First-principles data

rhombohedral CdInPSe (space group R3m), substitutional calcium impurity at the indium site
functional: r²SCAN+rVV10, against HSE06's band edges
defect's acceptor level, above the valence-band top: 0.28 eV
defect's deepest level, from the nearer band edge: 0.28 eV

tetragonal Fe2Co3 (space group I4/mmm), interstitial oxygen atom
functional: r²SCAN
volume that one added O atom takes up: 10.5 Å³
change of the cell's net moment with one O atom added: 0.87 μB

monoclinic InIr2O6 (space group P2_1/m), interstitial arsenic atom
functional: r²SCAN
volume that one added As atom takes up: 25.5 Å³
change of the cell's net moment with one As atom added: 1.6 μB

hexagonal LaAu3 (space group P6_3/mmc)
functional: r²SCAN
calculated band gap: 0.00 eV

cubic OsPdSb6 (space group Pn-3)
functional: r²SCAN
bulk modulus: 95 GPa

cubic ordered Hg0.75Cd0.25Te (space group P-43m)
functional: HSEsol
volume: 34.0 Å³/atom

rhombohedral Y6MoO12 (space group R-3), substitutional cerium impurity at the molybdenum site
functional: the study of a defect (r²SCAN, against HSE06's band edges)
defect's formation energy in mid-gap, under the growth that favours it: 1.55 eV
defect's formation energy in mid-gap on its cheapest site, under the growth that favours it: 1.55 eV

rhombohedral TlErTe2 (space group R-3m), substitutional calcium impurity at the erbium site
functional: a hydrogen-like model (on r²SCAN+rVV10's band mass)
remark: a hydrogen-like estimate; 4f levels left out
defect's deepest level, from the nearer band edge: 0.01 eV
defect's acceptor level, above the valence-band top: 0.01 eV

K4CdAs2 (space group R-3m)
functional: r²SCAN
density: 2.59 g/cm³
energy above competing phases: -50 meV/atom
cohesive energy: 2.02 eV/atom

Ag2CdSiTeS3 (space group Cm), Sn on Te's site
functional: the study of a defect (r²SCAN, along one configuration coordinate)
width of the defect's emission band at half its height, at 300 K: 0.31 eV
defect's Huang-Rhys factor: 13.2

tetragonal LaNiCuSn2(103) surface (space group P4/nmm), no spin
functional: r²SCAN
surface energy: 1.12 J/m2

tetragonal ordered InAs0.5P0.5 (space group P-4m2), carriers: electrons
functional: HSE06 with spin-orbit coupling where it matters, over all directions
mean electron effective mass: 0.06 m_e

tetragonal strontium hafnate (space group I4/mcm)
functional: G0W0 with spin-orbit coupling
calculated band gap: 6.33 eV
measured: SrHfO3 (cubic perovskite, Pm-3m): band gap = 6.1 eV

bixbyite indium oxide
functional: an optimally tuned hybrid (PBE-based)
tuned share of exact exchange at short range: 22.0 %
spread of the Wannier function that it's tuned on: 1.40 Å²

monoclinic ordered In0.75Ga1.25O3(010) surface (space group Cm)
functional: r²SCAN
surface energy: 1.58 J/m2

monoclinic Li3Fe2CrO6 (space group C2/m)
functional: r²SCAN
density: 4.35 g/cm³
cohesive energy: 4.94 eV/atom

fluorite CdF2 (space group Fm-3m)
functional: r²SCAN
formation energy: -2.50 eV/atom
measured: formation enthalpy = -700 kJ/mol (298 K, thermochemical tables)

monoclinic Ga4SnO8 (space group C2/m)
functional: QSGW with the vertex
band gap by QSGW with the vertex: 5.82 eV
least direct gap by QSGW with the vertex: 5.87 eV

monoclinic Mg2SnF6 (space group C2/c)
functional: HSE06
calculated least direct gap: 4.52 eV
density: 4.16 g/cm³
energy above competing phases: 32 meV/atom

cubic YNi27Si26 (space group Pm-3m)
functional: r²SCAN
calculated band gap: 0.00 eV

β-CdP2 (space group P43212)
functional: r²SCAN
electronic permittivity behind the polarons: 8.88
static permittivity behind the polarons: 10.7
mean energy of the longitudinal polar phonons: 25 meV

BaAl5 (space group P6/mmm), (11-22) surface
functional: GGA-PBEsol
surface energy: 0.93 J/m2

orthorhombic Ag7CuCr8Zr8S32 (space group Fmm2)
functional: r²SCAN
largest atomic moment: 2.78 μB
magnetisation: 0.00 T
lead of parallel spins over the best other order: -9 meV per magnetic atom

orthorhombic GaAl2P3 (space group Pmn2_1)
functional: r²SCAN
shear modulus: 53 GPa
Young's modulus: 134 GPa

orthorhombic Zr3InN (space group Cmcm)
functional: LDA
shear modulus: 79 GPa
Young's modulus: 200 GPa

cubic GdHfRh2(111) surface (space group Fm-3m)
functional: r²SCAN
work function: 3.60 eV

MgHg2Cd2Se5 (space group C2)
functional: G0W0 with spin-orbit coupling
calculated band gap: 1.29 eV

tetragonal ordered Mg0.8Cd0.2Te (space group I-4)
functional: r²SCAN+rVV10
binding energy of a hydrogen-like donor: 46.7 meV
orbital radius of a hydrogen-like donor: 20.0 Å
static permittivity that screens a point charge: 7.7

tetragonal Pr24Mg7Hf (space group P4/mmm)
functional: r²SCAN
volume: 32.5 Å³/atom

TaZn3 (space group Pm-3m), (221) surface
functional: GGA-PBEsol
work function: 4.28 eV

monoclinic aluminum tantalate (space group P2/c)
functional: r²SCAN+rVV10
shear modulus: 113 GPa
Young's modulus: 291 GPa

monoclinic Ba2ZnGa (space group P2_1/m)
functional: r²SCAN
formation energy: -0.34 eV/atom